Relaxed structures from a DFT study of Co on Ti's site in BaTiO3 (P4mm)

They can include metastable forms and reference structures, such as a clean host or a free molecule. Learned potentials proposed many of the starting structures, and made any amorphous part.

A periodic cell (Ba12CoO36Ti11, charge +3, net moment 4 μB), relaxed in HSE06 with forces of up to 0.19 eV/Å left:
60
Lattice="-3.972 -7.944 -4.1134 3.972 -7.944 4.1134 -7.944 3.972 4.1134" pbc="T T T"
Ti -6.189 -5.964 -2.156
O -2.48 -7.384 -2.085
O -1.983 -11.946 -2.016
O -3.956 -9.913 -1.962
O -3.442 -6.378 -2.038
O -7.965 -5.955 -2.004
O -1.993 -3.935 -2.005
O -5.918 -7.939 -1.949
Ba -0.038 -11.932 -0.031
Ba -0.03 -7.94 -0.028
Ba -7.925 -3.974 -0.05
Ba -3.946 -3.945 -0.007
O -5.966 -9.929 0.108
O -1.972 -9.928 0.072
Ba -4.016 -7.972 0.12
O -5.959 -5.979 0.148
O -5.936 -1.996 0.146
O -1.968 -13.946 0.167
O -9.952 -5.92 0.202
O -1.932 -5.896 0.167
O -1.961 -1.963 0.183
Ti -6.064 -9.978 1.912
Ti -2.031 -9.872 1.919
Ti -1.96 -5.852 1.949
Ti -5.807 -1.992 1.942
Ti -9.918 -6.193 1.995
Ti -5.931 -5.928 1.959
Ti -1.885 -1.897 1.977
O -1.854 -12.062 2.136
O -5.966 -11.886 2.138
O -3.873 -9.988 2.065
O 0.057 -9.944 2.086
O -1.959 -8.007 2.089
O 1.971 -7.954 2.064
O -3.989 -5.958 2.099
O 0.023 -5.968 2.13
O -8.027 -5.879 2.125
O -5.97 -3.961 2.105
O -1.965 -3.996 2.138
O -7.996 -1.999 2.086
O -3.988 -1.98 2.107
Co -9.664 -1.717 2.076
O -5.974 0.007 2.126
O -5.97 -7.966 2.156
Ba -0.016 -7.959 4.05
Ba -3.912 -7.916 4.017
Ba -3.975 -3.981 4.046
O -5.894 -9.809 4.057
Ba -0.04 -3.976 4.11
Ba -7.934 0.049 4.107
Ba -3.98 -0.012 4.095
O -5.974 -5.948 4.209
O -5.998 -1.996 4.231
O -1.996 -5.964 4.256
Ti -6.038 -5.928 5.992
Ti -6.012 -2.079 6.019
Ti -2.102 -6.001 6.051
O -3.963 -5.96 6.202
O -3.987 -2.002 6.18
Ba -4.03 -4.011 8.098

A periodic cell (Ba12CoO36Ti11, charge +2, net moment 7 μB), relaxed in HSE06 with forces of up to 0.16 eV/Å left:
60
Lattice="-3.972 -7.944 -4.1134 3.972 -7.944 4.1134 -7.944 3.972 4.1134" pbc="T T T"
Ti -6.094 -5.973 -2.189
O -1.97 -11.911 -2.015
O -3.865 -9.854 -1.993
O -5.879 -7.877 -1.991
O -1.976 -7.897 -2.003
O -7.921 -5.959 -2.026
O -3.833 -5.953 -2.002
O -1.978 -4.017 -2.002
Ba -7.941 -3.995 -0.08
Ba -4.005 -7.961 0.042
Ba -0.032 -7.92 -0.019
Ba -3.999 -3.965 0.037
Ba -0.04 -4 -0.014
O -1.972 -13.897 0.126
O -5.949 -9.917 0.129
O -1.955 -9.941 0.148
O -9.925 -5.975 0.116
O -5.95 -5.943 0.146
O -5.953 -1.993 0.142
O -1.956 -1.972 0.142
O -1.979 -5.959 0.209
Co -9.923 -1.984 1.828
Ti -6.046 -9.986 1.924
Ti -2.047 -9.964 1.943
Ti -9.96 -6.086 1.914
Ti -6.015 -5.974 1.941
Ti -6.036 -2.019 1.937
Ti -2.038 -1.999 1.945
Ti -2.041 -5.983 1.968
O -5.972 -11.898 2.112
O -1.921 -11.946 2.127
O 0.093 -9.997 2.127
O -7.912 -9.922 2.108
O -3.916 -9.944 2.101
O -1.94 -7.959 2.133
O -5.961 -7.897 2.113
O 2 -7.942 2.101
O 0.06 -5.954 2.133
O -7.958 -5.895 2.111
O -3.942 -5.943 2.121
O -5.929 -3.935 2.118
O -1.932 -3.925 2.126
O -7.916 -1.982 2.103
O -3.903 -1.956 2.099
O -5.948 0.019 2.114
Ba -7.973 -7.925 4.043
Ba -3.977 -7.941 4.021
Ba -3.98 -3.958 4.045
Ba -0.035 -7.968 4.083
Ba -0.039 -3.965 4.09
Ba -3.971 -0.025 4.057
O -5.947 -9.929 4.199
O -5.963 -5.933 4.238
O -1.998 -5.963 4.265
O -5.967 -1.979 4.267
Ti -6.002 -5.825 6.03
Ti -2.077 -6.028 6.056
Ti -6.027 -1.987 6.06
O -3.993 -6.012 6.227
Ba -4.009 -3.996 8.16

A periodic cell (Ba12CoO36Ti11, charge +1, net moment 6 μB), relaxed in HSE06:
60
Lattice="-3.972 -7.944 -4.1134 3.972 -7.944 4.1134 -7.944 3.972 4.1134" pbc="T T T"
Ti -6.094 -5.966 -2.203
O -2.012 -7.831 -2.054
O -1.974 -11.886 -2.017
O -3.92 -9.908 -1.998
O -5.89 -7.882 -2.011
O -4.015 -5.952 -1.997
Co -1.93 -5.959 -1.999
O -7.932 -5.935 -2.001
O -2.005 -4.066 -2.049
Ba -4 -7.952 0.001
Ba -7.941 -3.969 -0.031
Ba -3.991 -3.975 -0.002
O -2.019 -13.894 0.102
O -5.949 -9.918 0.112
O -1.963 -9.916 0.125
O -9.927 -5.945 0.135
O -5.92 -1.995 0.127
O -1.965 -1.999 0.131
O -5.97 -5.963 0.172
O -1.976 -5.96 0.154
Ti -6.048 -9.949 1.92
Ti -2.043 -9.934 1.937
Ti -10.001 -6.007 1.932
Ti -6 -2.008 1.938
Ti -2.031 -2.026 1.945
Ti -6.026 -5.962 1.963
Ti -2.047 -5.984 1.956
O -5.951 -11.869 2.149
O -1.916 -11.942 2.108
O -7.922 -9.921 2.087
O -3.888 -9.941 2.085
O 0.065 -9.945 2.109
O 2.003 -7.959 2.096
O -1.946 -7.942 2.118
O -3.915 -5.969 2.123
O 0.046 -5.955 2.103
O -7.916 -5.93 2.121
O -5.904 -3.973 2.121
O -1.955 -3.95 2.111
O -7.82 -1.984 2.111
O -3.897 -1.961 2.11
O -5.92 0.032 2.11
O -5.936 -7.958 2.153
O -5.939 -9.927 4.134
Ba -3.969 -7.957 4.077
Ba -0.023 -7.961 4.064
Ba -7.982 -7.942 4.063
Ba -7.966 -3.969 4.067
Ba -3.988 -3.98 4.07
Ba -0.035 -3.967 4.068
Ba -7.964 -0.013 4.069
Ba -3.99 -0.003 4.073
O -5.951 -5.967 4.248
O -1.985 -5.948 4.257
O -5.946 -1.983 4.253
Ti -6.031 -5.932 6.044
Ti -2.061 -5.999 6.063
Ti -6.028 -1.998 6.051
O -3.942 -5.979 6.228
Ba -4.012 -3.98 8.181

A periodic cell (Ba12CoO36Ti11, net moment 5 μB), relaxed in HSE06 with forces of up to 0.10 eV/Å left:
60
Lattice="-3.972 -7.944 -4.1134 3.972 -7.944 4.1134 -7.944 3.972 4.1134" pbc="T T T"
Ti -6.094 -5.962 -2.168
O -1.959 -11.915 -2.003
O -3.945 -9.948 -2.001
O -1.979 -8.013 -2.007
O -5.865 -7.877 -1.988
O -3.905 -5.958 -1.998
O -7.914 -5.948 -2
O -1.988 -3.9 -2.004
Ba -3.97 -7.961 -0.008
Ba -7.966 -3.979 -0.021
Ba -3.973 -3.97 -0.001
O -1.993 -13.891 0.136
O -5.936 -9.919 0.129
O -9.934 -5.964 0.109
O -5.94 -5.954 0.134
O -5.934 -1.99 0.136
O -1.977 -1.97 0.147
O -1.973 -9.944 0.151
O -1.986 -5.959 0.183
Ti -6.024 -9.973 1.936
Ti -6.016 -5.996 1.942
Ti -10.011 -5.944 1.922
Co -9.907 -2 1.858
Ti -6.018 -2.019 1.945
Ti -2.027 -9.938 1.953
Ti -2.051 -5.984 1.962
Ti -2.027 -2.019 1.952
O -5.932 -11.89 2.114
O -1.899 -11.948 2.131
O -3.898 -9.952 2.116
O -7.884 -9.92 2.102
O 0.031 -9.901 2.119
O -5.914 -7.926 2.113
O -1.972 -7.946 2.126
O 2.009 -7.901 2.114
O -7.886 -5.967 2.097
O -3.929 -5.951 2.13
O 0.03 -5.948 2.116
O -5.917 -3.943 2.11
O -1.977 -3.941 2.121
O -7.877 -1.982 2.095
O -3.908 -1.945 2.116
O -5.94 0.03 2.109
Ba -7.974 -7.939 4.04
Ba -3.996 -7.952 4.076
Ba -0.02 -7.954 4.065
Ba -7.982 -3.971 4.055
Ba -4.006 -3.975 4.076
Ba -0.023 -3.971 4.058
Ba -7.984 -0.019 4.065
Ba -4.004 -0.014 4.087
O -5.941 -9.926 4.2
O -5.965 -5.943 4.235
O -5.96 -1.979 4.238
O -1.982 -5.953 4.256
Ti -6.042 -6 6.044
Ti -2.078 -5.997 6.061
Ti -6.042 -2.001 6.054
O -3.937 -5.936 6.22
Ba -4.006 -3.978 8.167

A periodic cell (Ba12CoO36Ti11, charge +3, net moment 4 μB), relaxed in DD-RSH-CAM with forces of up to 0.11 eV/Å left:
60
Lattice="-3.972 -7.944 -4.1134 3.972 -7.944 4.1134 -7.944 3.972 4.1134" pbc="T T T"
Ti -6.217 -5.965 -2.133
O -1.99 -11.948 -2.003
O -2.536 -7.409 -2.042
O -3.449 -6.479 -1.98
O -7.987 -5.938 -2.006
O -3.985 -9.938 -1.95
O -5.947 -7.947 -1.946
Ba -0.04 -11.923 -0.026
Ba -7.915 -3.979 -0.047
Ba -3.96 -3.924 -0.015
O -5.987 -9.946 0.14
O -1.986 -9.925 0.066
Ba -4.07 -8.027 0.139
O -5.971 -5.987 0.128
O -1.902 -5.872 0.093
O -5.91 -1.983 0.125
O -1.957 -13.959 0.205
O -1.977 -1.957 0.19
O -9.97 -5.891 0.255
Ti -6.076 -9.995 1.921
Ti -2.018 -9.864 1.912
Ti -5.931 -5.966 1.941
Ti -1.952 -5.855 1.898
Ti -5.855 -2.024 1.913
Ti -9.93 -6.196 2.034
Ti -1.941 -1.897 1.971
O -1.867 -12.067 2.136
O 1.959 -11.799 2.097
O -3.866 -9.977 2.082
O -7.95 -9.938 2.11
O 0.042 -9.918 2.054
O -1.967 -7.999 2.052
O -5.974 -7.936 2.142
O 1.969 -7.935 2.065
O -3.977 -5.974 2.053
O 0.007 -5.965 2.107
O -8.032 -5.885 2.135
O -5.931 -3.967 2.075
O -1.976 -4.023 2.107
O -7.84 -2.034 2.106
O -3.977 -1.983 2.11
Co -9.542 -1.642 2.131
O -5.963 0.046 2.114
O -5.967 -11.857 2.158
Ba -0.025 -7.957 4.038
Ba -3.901 -7.903 3.988
Ba -3.973 -3.988 4.018
Ba -7.93 -3.978 4.081
Ba -0.054 -3.983 4.104
Ba -3.999 -0.02 4.089
Ba -7.906 0.084 4.124
O -5.88 -9.798 4.17
O -2.001 -5.958 4.245
O -5.962 -5.93 4.187
O -5.961 -1.991 4.264
Ti -2.095 -6.021 6.025
Ti -6.032 -5.945 5.969
Ti -6.003 -2.079 6.026
O -3.96 -5.942 6.188
Ba -4.071 -4.058 8.056

A periodic cell (Ba12CoO36Ti11, charge +2, net moment 3 μB), relaxed in DD-RSH-CAM:
60
Lattice="-3.972 -7.944 -4.1134 3.972 -7.944 4.1134 -7.944 3.972 4.1134" pbc="T T T"
Ti -6.126 -5.977 -2.213
O -1.979 -11.873 -2.01
O -3.949 -9.904 -2.003
O -5.904 -7.873 -2.01
O -1.991 -7.853 -2.022
O -7.959 -5.957 -2.01
O -4.026 -5.968 -1.992
O -1.976 -4.126 -2.045
Co -1.995 -5.983 -1.929
Ba -7.928 -3.987 -0.051
Ba -4.004 -7.976 0.02
Ba -0.011 -7.964 0.012
Ba -3.969 -3.976 -0.013
O -2.021 -13.895 0.11
O -5.959 -9.917 0.104
O -1.962 -9.925 0.149
O -1.986 -5.963 0.147
O -5.896 -1.983 0.117
O -1.956 -1.993 0.149
O -9.927 -5.942 0.16
O -5.979 -5.949 0.192
Ti -6.063 -9.962 1.899
Ti -2.047 -9.962 1.944
Ti -9.954 -5.975 1.94
Ti -5.789 -1.988 1.908
Ti -1.935 -2.027 1.942
Ti -6.031 -5.999 1.963
Ti -2.051 -5.996 1.95
O -5.963 -11.878 2.126
O -1.937 -11.95 2.109
O 0.081 -9.958 2.103
O -7.917 -9.917 2.085
O -3.887 -9.935 2.089
O 2.002 -7.977 2.09
O -5.948 -7.934 2.132
O -1.958 -7.917 2.113
O -7.927 -5.935 2.128
O -3.927 -5.94 2.113
O 0.046 -5.947 2.098
O -5.986 -3.888 2.116
O -1.962 -3.931 2.105
O -7.848 -2.003 2.119
O -3.933 -1.958 2.094
O -5.985 -0.015 2.101
Ba -3.966 -7.94 4.049
Ba -0.002 -7.946 4.028
O -5.941 -9.948 4.097
Ba -7.983 -7.933 4.068
Ba -3.998 -3.976 4.067
Ba -0.033 -3.966 4.064
Ba -7.948 0.006 4.107
Ba -3.988 0.005 4.076
O -5.944 -5.967 4.248
O -2.001 -5.952 4.256
O -5.943 -1.966 4.277
Ti -2.073 -5.983 6.042
Ti -6.011 -5.915 6.04
Ti -6.025 -1.965 6.049
O -3.939 -5.978 6.228
Ba -4.013 -3.982 8.17

A periodic cell (Ba12CoO36Ti11, charge +1, net moment 2 μB), relaxed in DD-RSH-CAM:
60
Lattice="-3.972 -7.944 -4.1134 3.972 -7.944 4.1134 -7.944 3.972 4.1134" pbc="T T T"
Ti -6.122 -5.966 -2.209
O -1.975 -11.885 -2.017
O -3.92 -9.905 -2.003
O -5.9 -7.863 -2.016
O -1.996 -7.865 -2.032
O -4.029 -5.966 -1.995
O -7.948 -5.93 -2.007
O -2.004 -4.08 -2.042
Co -1.878 -5.966 -1.94
Ba -4.001 -7.965 0.001
Ba -7.942 -3.98 -0.025
Ba -3.99 -3.97 -0.006
O -2.023 -13.891 0.106
O -5.952 -9.916 0.1
O -1.961 -9.924 0.143
O -1.966 -5.965 0.139
O -9.926 -5.937 0.146
O -5.93 -1.996 0.14
O -1.969 -1.992 0.144
O -5.972 -5.958 0.176
Ti -6.051 -9.953 1.901
Ti -2.044 -9.952 1.938
Ti -9.999 -5.959 1.935
Ti -5.992 -2.022 1.942
Ti -2.035 -2.031 1.948
Ti -6.028 -5.981 1.957
Ti -2.043 -5.997 1.951
O -5.952 -11.852 2.138
O -1.932 -11.94 2.106
O -7.916 -9.916 2.085
O -3.885 -9.933 2.083
O 0.066 -9.947 2.108
O 2 -7.97 2.095
O -5.935 -7.947 2.141
O -1.949 -7.93 2.113
O -3.9 -5.966 2.107
O 0.05 -5.952 2.1
O -7.898 -5.938 2.123
O -5.905 -3.96 2.119
O -1.96 -3.944 2.101
O -7.824 -1.989 2.121
O -3.904 -1.959 2.104
O -5.925 0.04 2.105
O -5.936 -9.936 4.112
Ba -0.025 -7.967 4.054
Ba -7.989 -7.93 4.056
Ba -3.968 -7.949 4.081
Ba -7.949 -3.983 4.082
Ba -3.997 -3.982 4.071
Ba -0.034 -3.963 4.052
Ba -7.954 0.006 4.077
Ba -4 -0.001 4.075
O -5.948 -5.973 4.258
O -1.99 -5.945 4.253
O -5.944 -1.979 4.264
Ti -6.026 -5.944 6.05
Ti -2.064 -6.005 6.053
Ti -6.029 -1.976 6.051
O -3.934 -5.972 6.226
Ba -4.023 -3.989 8.168

A periodic cell (Ba12CoO36Ti11, net moment 5 μB), relaxed in DD-RSH-CAM with forces of up to 0.13 eV/Å left:
60
Lattice="-3.972 -7.944 -4.1134 3.972 -7.944 4.1134 -7.944 3.972 4.1134" pbc="T T T"
Ti -6.066 -5.968 -2.171
O -1.963 -11.885 -2.006
O -3.905 -9.91 -2.006
O -5.927 -7.914 -1.997
O -7.891 -5.951 -2.008
O -3.849 -5.948 -2.01
O -1.948 -3.949 -2.01
Ba -3.972 -7.926 -0.054
Ba -3.974 -3.994 -0.053
Ba -7.973 -3.971 -0.032
O -1.975 -13.895 0.146
O -5.946 -9.921 0.124
O -1.973 -9.92 0.149
O -9.923 -5.952 0.131
O -5.942 -5.955 0.132
O -5.949 -1.991 0.138
O -1.974 -1.985 0.147
O -1.971 -5.958 0.211
Ti -6.023 -9.953 1.909
Ti -2.052 -9.938 1.943
Ti -9.993 -6.002 1.925
Ti -6.019 -5.985 1.932
Co -10.009 -2.032 1.881
Ti -6.036 -2.017 1.933
Ti -2.054 -2.008 1.944
Ti -2.053 -5.978 1.975
O -5.934 -11.89 2.105
O -1.957 -11.919 2.119
O -7.888 -9.919 2.1
O -3.921 -9.93 2.105
O 0.054 -9.931 2.113
O -1.963 -7.95 2.134
O -5.934 -7.931 2.107
O 2.007 -7.917 2.115
O -3.932 -5.952 2.129
O 0.057 -5.95 2.132
O -7.889 -5.95 2.102
O -5.933 -3.956 2.108
O -9.887 -3.926 2.099
O -1.961 -3.947 2.133
O -7.882 -1.977 2.097
O -3.911 -1.974 2.109
O -5.935 0.025 2.111
Ba -7.971 -7.955 4.077
Ba -4.005 -7.955 4.079
Ba -0.023 -7.961 4.073
Ba -7.982 -3.961 4.059
Ba -4.01 -3.978 4.075
Ba -0.016 -3.967 4.07
Ba -7.991 -0.031 4.06
Ba -4.002 -0.011 4.076
O -5.938 -9.924 4.235
O -5.96 -5.956 4.254
O -1.98 -5.954 4.26
O -5.959 -1.983 4.257
Ti -6.03 -6.001 6.049
Ti -2.074 -5.986 6.055
Ti -6.027 -2.028 6.053
O -3.922 -5.945 6.223
Ba -4.002 -3.971 8.19

A periodic cell (Ba12CoO36Ti11, net moment 5 μB), relaxed in DD-RSH-CAM with forces of up to 0.14 eV/Å left:
60
Lattice="-3.972 -7.944 -4.1134 3.972 -7.944 4.1134 -7.944 3.972 4.1134" pbc="T T T"
Ti -6.117 -5.965 -2.167
O -1.969 -11.899 -2.006
O -3.94 -9.939 -2.001
O -1.994 -8 -2.01
O -5.88 -7.875 -1.987
O -3.915 -5.959 -1.997
O -7.927 -5.947 -1.999
O -1.997 -3.912 -2.009
Ba -3.983 -7.974 0.005
Ba -7.972 -3.975 -0.03
Ba -3.981 -3.966 0.008
O -2.002 -13.892 0.148
O -9.942 -5.962 0.115
O -5.944 -5.951 0.135
O -5.927 -1.99 0.145
O -5.941 -9.92 0.156
O -1.969 -9.942 0.163
O -1.978 -5.957 0.174
O -1.977 -1.971 0.16
Ti -6.02 -5.989 1.933
Ti -2.046 -5.984 1.949
Ti -10.009 -5.946 1.916
Co -9.848 -2.002 1.862
Ti -6.003 -2.015 1.944
Ti -6.026 -9.974 1.97
Ti -2.027 -9.946 1.955
Ti -2.022 -2.014 1.956
O -1.904 -11.95 2.129
O -5.944 -11.897 2.108
O -7.891 -9.918 2.104
O -3.889 -9.948 2.111
O 0.038 -9.91 2.116
O -5.921 -7.914 2.105
O -1.966 -7.941 2.118
O 2.001 -7.897 2.111
O -7.881 -5.956 2.096
O -3.923 -5.952 2.114
O 0.033 -5.946 2.113
O -5.91 -3.943 2.11
O -1.976 -3.94 2.117
O -7.858 -1.986 2.095
O -3.899 -1.952 2.119
O -5.939 0.03 2.108
Ba -7.973 -7.944 4.024
Ba -3.995 -7.955 4.06
Ba -0.023 -7.957 4.064
Ba -7.975 -3.979 4.051
Ba -4.002 -3.975 4.079
Ba -0.03 -3.964 4.063
Ba -7.975 -0.015 4.066
Ba -4.006 -0.017 4.096
O -5.934 -9.924 4.178
O -5.964 -5.947 4.244
O -1.986 -5.956 4.255
O -5.961 -1.979 4.253
Ti -6.038 -6.014 6.038
Ti -2.085 -5.997 6.053
Ti -6.041 -2.012 6.054
O -3.941 -5.943 6.219
Ba -4.003 -3.974 8.16

A periodic cell (Ba12CoO36Ti11, charge -1, net moment 4 μB), relaxed in DD-RSH-CAM with forces of up to 0.14 eV/Å left:
60
Lattice="-3.972 -7.944 -4.1134 3.972 -7.944 4.1134 -7.944 3.972 4.1134" pbc="T T T"
Ti -5.934 -5.962 -2.173
O -1.976 -11.942 -1.991
O -3.963 -9.951 -2.003
O -5.967 -7.955 -1.999
O -1.983 -8.036 -1.992
O -7.963 -5.952 -1.991
O -4.061 -5.956 -1.993
O -1.982 -3.881 -1.994
Ba -3.977 -7.943 -0.058
Ba -3.978 -3.974 -0.058
Ba -7.969 -3.963 -0.039
O -1.999 -13.899 0.145
O -9.932 -5.972 0.138
O -5.965 -5.959 0.15
O -1.989 -5.96 0.131
O -5.944 -1.985 0.135
O -1.985 -1.975 0.144
O -5.947 -9.929 0.158
O -1.984 -9.94 0.151
Ti -1.998 -9.94 1.94
Ti -5.988 -5.962 1.939
Ti -2.01 -5.964 1.923
Ti -9.966 -5.935 1.937
Co -9.94 -1.989 1.929
Ti -6.003 -1.994 1.936
Ti -2.022 -1.985 1.934
Ti -5.971 -9.934 1.951
O -5.946 -11.904 2.115
O -1.999 -11.9 2.118
O -7.92 -9.926 2.109
O -3.957 -9.921 2.113
O -0.003 -9.91 2.105
O -5.941 -7.941 2.116
O -1.986 -7.933 2.107
O 1.995 -7.912 2.121
O -7.91 -5.975 2.113
O -3.949 -5.962 2.104
O 0.004 -5.958 2.095
O -5.933 -3.979 2.107
O -1.982 -3.98 2.105
O -7.853 -1.989 2.115
O -3.931 -1.994 2.116
O -5.939 0.005 2.107
Ba -7.936 -7.958 4.071
Ba -3.988 -7.952 4.074
Ba -0.005 -7.938 4.063
Ba -7.951 -3.974 4.062
Ba -3.975 -3.976 4.074
Ba -0.003 -3.977 4.065
Ba -7.954 0 4.058
Ba -3.982 0.001 4.072
O -5.955 -9.927 4.25
O -5.951 -5.942 4.247
O -1.981 -5.955 4.261
O -5.945 -1.986 4.254
Ti -5.977 -1.988 6.049
Ti -5.965 -5.986 6.051
Ti -1.98 -5.967 6.052
O -3.954 -5.939 6.224
Ba -3.966 -3.956 8.181
